DFT results

[DFT (r2SCAN)] ZrTa2Tc2Os (P3m1): r2SCAN square-wire resistivity ρ (w = 8 nm, T = 300 K) = 22.4 uOhm cm
[DFT (PBEsol)] YIr₃GaSi (C2/m): crystallographic density Dx = 12.95 g/cm3, DOS(EF) = 0.43 per eV per atom
[hybrid DFT (HSE06)] Al₄C₃ (Fd-3m): average volume per atom = 11 Å^3/atom; vs observed: Al4C3 (R3m): volume = 11.39 Å³/atom (diffraction)
[DFT (PBEsol)] HfZr₃Sb₂ (P-4m2): average volume per atom = 22 Å^3/atom